{"formula": "antifluorite Mg2C", "case": "Pb(Mg), site fraction 1/32", "xc": "hybrid DFT (HSE06)", "remark": "doubtful: the moment doesn't fit the electron count, so bands are partly filled on this k-mesh", "calculated largest Eg near the Fermi energy [eV]": 0.555, "calculated E_LUMO − E_HOMO [eV]": 0.000, "net spin magnetic moment per cell [μB]": 0.750, "maximum local spin moment [μB]": 0.078}
{"formula": "A15 Ti3Ir", "sg": "Pm-3n, cubic", "case": "Nb(Ti), site fraction 1/24", "xc": "DFT-PBEsol", "substitution energy E_sub [eV]": 0.07}
{"formula": "Tl2Cu2HfSe4", "sg": "C2/m, monoclinic", "case": "Va(Cu) (q = 0), calculated in a cell of 27 atoms", "xc": "DFT (r2SCAN)", "average displacement of first-nearest-neighbor atoms away from the defect site [Å]": -0.035, "largest atomic shift in the host crystal [Å]": 0.092}
{"formula": "Hf3VAl2C2", "sg": "P3m1, trigonal", "case": "Va(V) (q = 0), supercell size: 32 atoms, reference: pure elements", "xc": "MS0", "remark": "doubtful: it includes the strain energy of another functional's geometry", "defect formation energy [eV]": 3.79}
{"formula": "Zn2SSe", "sg": "Pm, monoclinic", "case": "Va(S) (q = 0) (site 2 of 4), supercell size: 32 atoms, reference: pure elements", "xc": "DFT-PBEsol", "defect formation energy [eV]": 3.64}
{"formula": "B1 ZnSe", "xc": "hybrid DFT (HSE06)", "mean atomic volume [A^3/atom]": 18.9, "expt.": "ZnSe (F-43m): volume = 22.55 Å³/atom (diffraction)"}
{"formula": "SrSiO3", "sg": "P-1, triclinic", "xc": "DFT (LDA)", "calculated largest Eg near the Fermi energy [eV]": 4.380, "calculated E_LUMO − E_HOMO [eV]": 4.380}
{"formula": "Cu7BiO12", "sg": "Im-3, cubic", "case": "Va(O) (q = 0), supercell size: 40 atoms, reference: pure elements", "xc": "DFT (LDA)", "remark": "doubtful: it includes the strain energy of another functional's geometry", "defect formation energy [eV]": 1.36}
{"formula": "HfIrRh2", "sg": "P4/mmm, tetragonal", "case": "Pt(Rh), site fraction 1/16", "xc": "DFT (r2SCAN)", "a-axis lattice constant [Å]": 3.923, "c lattice constant [Å]": 3.939, "avg. dopant–NN distance (12 neighbors) [Å]": 2.790, "relative variation of the volume per atom [%]": 0.250}
{"formula": "LaMnSbO6", "sg": "P312, trigonal", "case": "Sb(i) (q = 0), supercell size: 27 atoms, reference: pure elements", "xc": "hybrid DFT (HSE06)", "remark": "doubtful: it includes the strain energy of another functional's geometry", "defect formation energy [eV]": 2.34}
{"formula": "ZrTiSnS6", "sg": "P3m1, trigonal", "case": "Sn(i) (q = 0), calculated in a cell of 36 atoms", "xc": "r2SCAN+D3(BJ)", "remark": "doubtful: the moment doesn't fit the electron count, so bands are partly filled on this k-mesh", "net spin magnetic moment per cell [μB]": 0.666, "maximum local spin moment [μB]": 0.070}
{"formula": "Cr4Ni", "sg": "Fmmm", "xc": "PET-OMat-S (machine-learned potential)", "formation enthalpy [eV per atom]": 0.05}
{"formula": "Zn2STe", "sg": "R3m, rhombohedral", "xc": "DFT (LDA)", "remark": "doubtful: it includes the strain energy of another functional's geometry", "formation enthalpy [eV per atom]": -0.55}
{"formula": "Y2Sc3InN6", "sg": "Pmmm, orthorhombic", "xc": "hybrid DFT (HSE06)", "calculated largest Eg near the Fermi energy [eV]": 1.455, "calculated E_LUMO − E_HOMO [eV]": 1.455}
{"formula": "Hf2PtSe4Te2", "sg": "Cm", "xc": "SCAN", "remark": "doubtful: it includes the strain energy of another functional's geometry", "formation enthalpy [eV per atom]": -0.94}
{"formula": "MgPtPdAg", "sg": "Pmmm, orthorhombic", "xc": "DFT (r2SCAN)", "a-axis lattice constant [Å]": 3.850, "b [Å]": 4.013, "c lattice constant [Å]": 4.084}
{"formula": "Y3Ge2", "sg": "P4/mbm, tetragonal", "xc": "hybrid DFT (HSE06)", "density of states within about 0.2 eV of the Fermi energy [states/eV per atom]": 0.680}
{"formula": "Na3H2I", "case": "(100)-oriented film, ~9 Å thick, indexed on the ordered crystal's axes", "xc": "hybrid DFT (HSE06)", "IP [eV]": 5.40}
{"formula": "Sr4AuGa", "sg": "P4/mmm, tetragonal", "xc": "DFT-PBEsol", "lowest optical phonon frequency at Γ (imaginary shown as negative) [cm^-1]": 27.99}
{"formula": "AlAs", "case": "Nb(Al), site fraction 1/27", "xc": "r2SCAN+D3(BJ)-ATM", "net spin magnetic moment per cell [μB]": 2, "maximum local spin moment [μB]": 1.306}
{"formula": "ScIn2N3", "sg": "Immm, orthorhombic", "case": "(010) surface plane, 7.0 Å thick layer", "xc": "HSEsol", "calculated minimum vertical band gap [eV]": 1.478}
{"formula": "InGaSSe", "sg": "Pmn2_1, orthorhombic", "case": "(100) surface plane, 7.7 Å thick layer", "xc": "HSE06+D3(BJ)", "IP [eV]": 6.19}
{"formula": "Pd5Au2Ag", "sg": "Pbam", "case": "Cu substituting for Ag, 1 in 4", "xc": "EV93", "density of states within about 0.4 eV of the Fermi energy [states/eV per atom]": 1.069}
{"formula": "Zr3C2Si", "sg": "P6_3/mmc, hexagonal", "case": "O(i) (q = 0), calculated in a cell of 36 atoms", "xc": "DFT (r2SCAN)", "density of states within about 0.4 eV of the Fermi energy [states/eV per atom]": 0.274}
{"formula": "ThOI2", "sg": "R3m, rhombohedral", "case": "2D sheet, 1 monolayer", "xc": "r2SCAN+D3(BJ)-ATM", "electron affinity (EA) [eV]": 4.07}
{"formula": "TaFeTe2", "sg": "P3m1", "case": "sheet, 1 layer", "xc": "r2SCAN+D3(BJ)", "density of states within about 0.2 eV of the Fermi energy [states/eV per atom]": 0.204, "spin polarisation of the electronic states near the Fermi level [%]": -99.35, "maximum local spin moment [μB]": 1.491}
{"formula": "Si4C", "sg": "C2, monoclinic", "case": "Va(C) (q = 0), calculated in a cell of 40 atoms", "xc": "hybrid DFT (HSE06)", "calculated largest Eg near the Fermi energy [eV]": 0.346, "calculated E_LUMO − E_HOMO [eV]": 0.346, "expt.": "Si0.8C0.2 (alloy, amorphous): band gap = 2.0 eV (film, plasma-deposited from SiH4 and C2H4)"}
{"formula": "Ba2In7Al", "sg": "P-4m2", "case": "neutral In-on-Al antisite, 40-atom cell, from the pure elements", "xc": "optB88-vdW", "remark": "doubtful: it includes the strain energy of another functional's geometry", "defect formation energy [eV]": -0.14}
{"formula": "WSeO6", "sg": "P312, trigonal", "xc": "MACE-MPA-0 (machine-learned potential)", "mixing energy relative to SeO3 and WO3 in the P6322 structure [meV/atom]": -16.82}
{"formula": "Ru2Ir2CuAl3", "sg": "R-3m", "xc": "DFT-PBEsol", "single-crystal elastic constant C33 [GPa]": 442.1, "single-crystal elastic constant C44 [GPa]": 109.7, "Voigt-Reuss-Hill Poisson ratio ν_VRH": 0.280, "polycrystalline longitudinal elastic wave velocity vl [km s⁻¹]": 5.890, "transverse wave speed cT in a polycrystalline solid [km s⁻¹]": 3.256, "Debye characteristic temperature from elastic data [K]": 458.4}
{"formula": "Ba3ScNb2O9", "sg": "P-3m1, trigonal", "case": "Ca(Ba) (site 2 of 2), site fraction 1/6", "xc": "DFT-PBEsol", "density of states within about 0.4 eV of the Fermi energy [states/eV per atom]": 0.211}
{"formula": "NaLiCO3", "sg": "P63/mmc", "xc": "hybrid DFT (HSE06)", "remark": "doubtful: the cell and its end members may not have kept one structure", "mixing energy relative to Na2CO3 and Li2CO3 in the P63/mmc structure [meV/atom]": 71.53}